Y3Si5ON9 (Pbcm): calculated and measured properties

Volume
- calculated, DFT (r2SCAN): 11.9 Å³/atom
- calculated, r2SCANh: 11.83 Å³/atom
- calculated, DFT-PBEsol: 11.83 Å³/atom
- calculated, hybrid DFT (HSE06): 11.84 Å³/atom
- calculated, SevenNet-0 (machine-learned potential): 12.15 Å³/atom
- experiment: 11.82 Å³/atom (150 K, diffraction)

Band gap
- calculated, optB88-vdW: 2.58 eV
- calculated, B3PW91: 4.20 eV
- calculated, r2SCANh: 3.70 eV
- calculated, DFT-PBEsol: 2.53 eV
- calculated, DFT (r2SCAN): 2.98 eV
- calculated, hybrid DFT (HSE06): 3.82 eV
- calculated, DFT (LDA): 2.37 eV
- experiment: 4.0 eV (powder)